| Formula | Space group | Case | Functional | Volume [Å³ per atom] | experiment |
|---|---|---|---|---|---|
| Ta | Im-3m | +1% biaxial strain in the (001) plane | PBEsol | 17.8 | unstrained Ta (Im-3m): volume = 18.01 Å³/atom (diffraction) |
| In4Ga2PAs5 | C2 | - | PBEsol | 25.8 | - |
| CaLaAlO4 | I4mm | - | PBE | 12.3 | - |
| β-tridymite SiO2 | - | biaxially strained by -2.4% in the (0001) plane | PBEsol | 16.6 | unstrained SiO2 (P63/mmc): volume = 15.23 Å³/atom (diffraction) |
| PbSrZr2O6 | Amm2 | - | PBE | 14.8 | - |
| TaGe2Sb | R3m | - | revTPSS | 20.2 | - |
| Ga3AlAs3Sb | P3m1 | - | MACE-MPA-0 (machine-learned potential) | 25.3 | - |
| MgCd2Zn3O6 | Cm | -3% [001] uniaxial strain | PBEsol | 13.1 | - |
| LiBiO2 | P4mm | biaxially strained by +3% in the (100) plane | PBE+D3(BJ) | 14.1 | unstrained LiBiO2 (Ibam): volume = 14.51 Å³/atom (diffraction) |
| NbW3S7Se | Cm | -1% [100] uniaxial strain | GFN1-xTB (tight binding) | 16.9 | - |
| L12 NbRu3 | Pm-3m | - | PBE | 14.7 | - |
| Sr2ZrSnO6 | P4mm | - | BLYP | 14.9 | - |